First-principles data

With r²SCAN+D3(BJ), we obtain for InGaSTe (space group P3m1) an enthalpy of formation of -0.52 eV atom⁻¹.
With optB88-vdW, we obtain for Ag2SiSeTe2 (space group Cmc21) (remark: doubtful: it includes the strain energy of another functional's geometry) an enthalpy of formation of 0.01 eV atom⁻¹.
With BEEF-vdW, we obtain for triclinic Al2Au3GaZn3Zr3 (space group P-1) (remark: doubtful: it includes the strain energy of another functional's geometry) an enthalpy of formation of -0.41 eV atom⁻¹.
Calculations on Sc4PdNi3 (space group R-3m) with DFT (PBEsol) yield an enthalpy of formation of -0.59 eV atom⁻¹.
Calculations on triclinic Bi2Ge2Te5 (space group P1) (P1 configuration, 44% heteroatomic pairs) with DFT-LDA (remark: doubtful: it includes the strain energy of another functional's geometry) yield an enthalpy of formation of -0.09 eV atom⁻¹. Measurements on Bi2Ge2Te5 (P-3m1) find a formation enthalpy of -210 kJ/mol (powder, 298 K, EMF of concentration cells).
Calculations on NiIn5 (space group P4/mmm) with HSE06 hybrid DFT (remark: doubtful: it includes the strain energy of another functional's geometry) yield an enthalpy of formation of -0.03 eV atom⁻¹.
Calculations on MgHfNi4 (space group F-43m) with SevenNet-l3i5 (machine-learned potential) yield an enthalpy of formation of -0.44 eV atom⁻¹.
With GAM, we obtain for trigonal C5Si3TaTi (space group P3m1) an enthalpy of formation of 0.24 eV atom⁻¹.
With r²SCAN+rVV10, we obtain for Co2In2SnSb (space group R3m) an enthalpy of formation of 0.04 eV atom⁻¹.
With DFT (PBEsol), we obtain for HgCu5 (space group P4/mmm) an enthalpy of formation of 0.07 eV atom⁻¹.
With RPA@r²SCAN, we obtain for V2CrMo (space group P4/mmm) an enthalpy of formation of -0.06 eV atom⁻¹.
With rev-vdW-DF2, we obtain for monoclinic ordered MoS0.5Te1.5 (space group Pm) an enthalpy of formation of -0.42 eV atom⁻¹.
With r2SCAN meta-GGA, we obtain for tetragonal As2Bi3Ga5 (space group I-4m2) an enthalpy of formation of -0.14 eV atom⁻¹.
With RPA@r²SCAN, we obtain for Co2Al2Ge (space group P-3m1) an enthalpy of formation of -0.33 eV atom⁻¹.
Calculations on triclinic ordered CsSbTe0.5Se1.5 (space group P1) with DFT-LDA (remark: doubtful: it includes the strain energy of another functional's geometry) yield an enthalpy of formation of -0.64 eV atom⁻¹.
With DFT (PBEsol), we obtain for Ti2Fe2In (space group P4/mbm) an enthalpy of formation of -0.17 eV atom⁻¹.
With BEEF-vdW, we obtain for orthorhombic Au2CdGeTe4 (space group Amm2) an enthalpy of formation of -0.08 eV atom⁻¹.
Calculations on hexagonal As4MgNi6 (space group P-6m2) with DFT (PBEsol) yield an enthalpy of formation of -0.35 eV atom⁻¹.
With r2SCAN meta-GGA, we obtain for tetragonal FeIn5Y (space group P4/mmm) (remark: not the ground state) an enthalpy of formation of -0.26 eV atom⁻¹.
Calculations on SrLa2Ag3Au3 (space group P-62m) with LAK (remark: doubtful: it includes the strain energy of another functional's geometry) yield an enthalpy of formation of -0.56 eV atom⁻¹.
Calculations on monoclinic BiCrS2 (space group C2/m) with SevenNet-l3i5 (machine-learned potential) yield an enthalpy of formation of -0.55 eV atom⁻¹.
Calculations on hexagonal Ir7Mo (space group P-6m2) with AM05 (remark: doubtful: it includes the strain energy of another functional's geometry) yield an enthalpy of formation of -0.12 eV atom⁻¹.
With DFT (PBEsol), we obtain for monoclinic S2SnWY4 (space group P2/m) (remark: doubtful: it relaxed to a cell whose proportions differ from the given one's by over 8%) an enthalpy of formation of -0.89 eV atom⁻¹.
Calculations on tetragonal ordered Mg0.4Cd0.2Zn0.4Te (space group I-4m2) with PBEsol+D3(BJ) (remark: doubtful: it includes the strain energy of another functional's geometry) yield an enthalpy of formation of -0.39 eV atom⁻¹.